Computed values

formula, symmetry, system, method, remark, result, experiment
orthorhombic ordered In0.5Ga0.5P0.75Sb0.25, No. 38, -, r²SCAN, doubtful: it includes the strain energy of another functional's geometry, ΔHf -0.31 eV per atom, -
monoclinic MnAsTe3, No. 12, lattice parameters set to MnPTe3 values, LDA, -, net spin moment 0.00 μB per atom, -
Hf3ZrNb2N6, P3m1, -, LDA, doubtful: it includes the strain energy of another functional's geometry, ΔHf -1.91 eV per atom, -
Mg2CdZnO4, P3m1, +6.75% shear strain between [1-100] and [0001], MACE-MPA-0 (machine-learned potential), -, E_strained − E_unstrained 5.737 meV atom⁻¹; τ 2.093 GPa, -
monoclinic NbYO4, No. 13, initial structure: P2/c, PBE0@PBE, -, calculated energy band gap 6.09 eV, "NbYO4 (monoclinic fergusonite, C2/c): band gap = 4.55 eV (powder, UV-vis diffuse reflectance)"
ErScC4, Pmmm, -, GGA-PBEsol, -, density ρ 7.441 g/cm^3; average nearest-neighbor distance ⟨dNN⟩ 1.869 Å; unit cell dimension a 2.695 Å; lattice parameter b 3.513 Å; c-axis length 6.133 Å; Sc-site bond length averaged over the 12 nearest neighbours 2.343 Å, -
TiGeO4, Cmmm, +1% biaxial strain in the (010) plane, rigid-ion Morse (force field), -, atomic volume 10.1 Å3/atom, -
PbSi4C5, I-4, -, LDA, -, ΔHf 0.12 eV per atom, -
rhombohedral TiRu2PbO6, No. 146, -, CHGNet 0.3.0 (machine-learned potential), -, bulk modulus B0 142 GPa, -
Fe3Cu, Cmmm, -, WC, -, mean density of states in a window of roughly ±0.2 eV centred on EF 0.906 states/eV per atom; electron spin polarization in an energy window around EF -24.69 %; largest single-site spin moment (m_max) 2.430 μ_B, -
orthorhombic HfTi3CN3, No. 38, +2.25% equibiaxial strain in (100), vdW-DF-C09, -, atomic volume 10.5 Å3/atom, -
Ba2SrTi3O9, P4mm, +1.5% biaxial strain in the (100) plane, MACE-MPA-0 (machine-learned potential), -, atomic volume 13.3 Å3/atom, -
trigonal ordered InP0.5As0.5, No. 156, -, GGA-PBEsol, -, atomic volume 26.8 Å3/atom, -
monoclinic VTiO4, No. 14, -, GGA-PBE, -, unit cell dimension a 5.455 Å; lattice parameter b 4.613 Å; c-axis length 5.452 Å; density ρ 4.365 g/cm^3; average nearest-neighbor distance ⟨dNN⟩ 1.923 Å; conventional unit cell angle β 115.5 degrees, -
trigonal LuLaO3, No. 164, under 1.5 GPa, GGA-PBE, -, atomic volume 14.4 Å3/atom, -
orthorhombic Zr2PbBaO6, No. 25, -1.5% equibiaxial strain in (001), LDA, doubtful, directional harmonic mean hole mass ⟨1/mh*⟩⁻¹ 1.917 m_e, -